First-principles data

SnZrCl$_{6}$ (R-3, #148) was studied in HSEsol, where its volume per atom equals 27.4 Å³/atom.

Within EAM (force field), Co$_{3}$Pt (Pm-3m, #221) is found to have a volume per atom of 11.9 Å³/atom.

Within r2SCAN, TaIr2Cu (I4/mmm) (-0.8% biaxial strain in the (001) plane) is found to have a volume per atom of 14.4 Å³/atom.

Lu$_{2}$CuO$_{4}$ (Cmce, #64) was studied in PBEsol, where its volume per atom equals 11.6 Å³/atom.

SrCa$_{3}$Pb$_{6}$Ga$_{2}$ (R3m, #160) was studied in LDA, where its volume per atom equals 28.1 Å³/atom.

In$_{4}$PAsSb$_{2}$ (R3m, #160) (at 2 GPa) was studied in GAM, where its volume per atom equals 31.9 Å³/atom.

Nb$_{3}$WO$_{6}$ (R3, #146) was studied in LDA, where its volume per atom equals 10.9 Å³/atom.

BaCaGa$_{4}$O$_{8}$ (Imm2, #44) was studied in PBEsol, where its volume per atom equals 13.8 Å³/atom. Experimentally, it has a volume of 14.01 Å³/atom (293 K, diffraction).

6H-CdI$_{2}$ (P3m1, #156) was studied in LDA, where its volume per atom equals 34.2 Å³/atom. As measured, CdI2 (R-3m) has a volume of 35.47 Å³/atom (diffraction).

Li$_{2}$YGaTe$_{4}$ (I-4, #82) was studied in PET-OMat-S (machine-learned potential), where its volume per atom equals 34.2 Å³/atom.

Within HSEsol, Ti$_{2}$Ir$_{2}$RhPt$_{3}$ (Fmmm, #69) is found to have a volume per atom of 14.1 Å³/atom.

Within HSE06, ScAg$_{3}$As$_{2}$O$_{8}$ (C2/m, #12) (at 6 GPa) is found to have a volume per atom of 12.8 Å³/atom.

Within PET-OMAD-S+D3(BJ) (machine-learned potential), SrB$_{2}$Se$_{4}$ (Cccm, #66) is found to have a volume per atom of 20.8 Å³/atom.

Within PET-OMAD-S (machine-learned potential), epsilon-Au$_{3}$In (at 3 GPa) is found to have a volume per atom of 17.4 Å³/atom. Experiment gives Au3In (Pmmn) at ambient pressure a volume of 17.98 Å³/atom (diffraction).

Within PET-OMat-S (machine-learned potential), Ba2BiTaO6 (R-3) is found to have a volume per atom of 16.2 Å³/atom.

Within PET-MAD-S 1.6 (machine-learned potential), SrPdSn$_{3}$ (Fmm2, #42) is found to have a volume per atom of 26.4 Å³/atom. Experimentally, SrPdSn3 (I4mm) has a volume of 25.77 Å³/atom (diffraction).

Pb$_{3}$SnSeTe$_{3}$ (P4/mmm, #123) (+2% (001) biaxial strain) was studied in SCAN, where its volume per atom equals 33.7 Å³/atom.

rutile VO$_{2}$ (P4$_{2}$/mnm, #136) was studied in MACE-MPA-0 (machine-learned potential), where its volume per atom equals 10.3 Å³/atom. Measurements on it find a volume of 9.77 Å³/atom (diffraction).

BaCaIrAgN (Imma) (-1% biaxial strain in the (001) plane) was studied in HISS+SOC, where its volume per atom equals 22.3 Å³/atom.

Within LDA, LaAg$_{4}$Zn (Cmmm, #65) is found to have a volume per atom of 19.2 Å³/atom.

AlBP$_{2}$ (Pmn2$_{1}$, #31) (+2.4% uniaxial deformation along [001]) was studied in PBEsol, where its volume per atom equals 15.8 Å³/atom.

Within r²SCAN+D3(BJ), Ge2SSe3 (Cm) (-3.6% biaxial strain in the (001) plane) is found to have a volume per atom of 26.8 Å³/atom.

Ru$_{2}$RhNiAl$_{4}$ (Pmm2, #25) (-3% uniaxial deformation along [100]) was studied in HISS, where its volume per atom equals 12.5 Å³/atom.

Within PBEsol, NiPt5Cu4Ga2 (C2/m) (at 8 GPa) is found to have a volume per atom of 12.8 Å³/atom.

Within PBEsol, Ag$_{3}$PS$_{4}$ (I-42m, #121) is found to have a volume per atom of 20.8 Å³/atom. Measurements on Ag3PS4 (Pmn21) find a volume of 21.32 Å³/atom (diffraction).

Within r2SCAN, Ba$_{4}$AsBrCl$_{4}$ (Cm, #8) is found to have a volume per atom of 37.3 Å³/atom.

CoNiAs (P-62m, #189) was studied in PET-OMat-S (machine-learned potential), where its volume per atom equals 12.2 Å³/atom.

omega-phase Ti (+1.5% uniaxial deformation along [0001]) was studied in r2SCAN, where its volume per atom equals 17.2 Å³/atom. When unstrained Ti (P63/mmc) is measured, the volume is 17.66 Å³/atom (diffraction).

Within optPBE-vdW, CaMgGe (P4/nmm, #129) is found to have a volume per atom of 23.9 Å³/atom.

Within PBEsol, Mg$_{2}$Zn$_{2}$SSe$_{3}$ (P3m1, #156) (-1% uniaxial deformation along [11-20]) is found to have a volume per atom of 23.3 Å³/atom.

Within r2SCAN, TiNi2Ga (P4/mmm) is found to have a volume per atom of 12.7 Å³/atom. Experiment gives TiNi2Ga (Fm-3m) a volume of 12.71 Å³/atom (diffraction).

Within HSE06, NbTa3CN3 (P3m1) is found to have a volume per atom of 10.8 Å³/atom.